Simulation summary

- CuAlO2 (copper(I) aluminate) (R3m, rhombohedral): PBE volume 11.5 Å³ per atom [experiment: CuAlO2 (R-3m): volume = 10.04 Å³/atom (diffraction)]